MS-PBEl predicts that tetragonal AuRuTi$_{4}$ [P4/mmm] (+3.6% uniaxial strain parallel to [001]) has a DOS near E$_{F}$ (about ±0.2 eV) of 0.549 states/eV per atom.
SevenNet-l3i5 (machine-learned potential) gives orthorhombic VSi$_{2}$C$_{3}$ [Cmc2$_{1}$] (Cmc21 ordering, 56% unlike pairs) a cell volume per atom of 10.8 Å³ per atom.
AM05 predicts that hexagonal Ir$_{3}$YSi$_{2}$ [P6/mmm] has a cell volume per atom of 15.9 Å³ per atom.
Experiment gives C26H17F2NO4 (P-1) a volume of 10.11 Å³/atom (173 K, diffraction). SevenNet-l3i5+D3(BJ) (machine-learned potential) gives triclinic C$_{26}$H$_{17}$F$_{2}$NO$_{4}$ [P$\bar{1}$] a cell volume per atom of 9.6 Å³ per atom.
DFT (LDA) predicts that ZrTiPd2 [P4/mmm] has a calculated band gap of 0.00 eV.
GW (G0W0 from PBE) predicts that rhombohedral AsCl$_{3}$ [R$\bar{3}$] has a calculated band gap of 6.53 eV.
DFT (r2SCAN) gives orthorhombic IrRu$_{5}$ [Amm2] a DOS near E$_{F}$ (about ±0.2 eV) of 0.713 states/eV per atom.
PET-OMat-S (machine-learned potential) predicts that tetragonal AlHf$_{2}$ [I4/mmm] has a cell volume per atom of 20.3 Å³ per atom.
DFT (PBEsol) gives monoclinic MnGeF$_{4}$ [C2/c] a min. optical phonon freq. at Γ (imag. as negative) of -122.2 1/cm.
MACE-MPA-0 (machine-learned potential) gives MnFe9CoPt [I4/mmm] (I4/mmm order with 100% unlike pairs) a S-wave velocity of the polycrystalline material of 2.799 km s⁻¹ and a θ$_{D}$ from elastic constants of 405.8 K.
AM05 gives tetragonal Mn$_{2}$BaAs$_{2}$O [P4/mmm] (UUD spin structure) a net magnetic moment μ of 0.38 μ_B/atom.
In the lab, Ta2O5 (phase not stated) shows a refractive index of 2.28 (at 400 nm). TPSS gives monoclinic Ta$_{2}$O$_{5}$ [C2/m] an absorption edge at α = 10 μm⁻¹ of 3.814 eV, a R(589 nm) of 12.02 %, a RI at 589 nm of 2.062, a k at 589 nm of 0.000, a RI at 193 nm of 1.922 and a k at 193 nm of 1.172.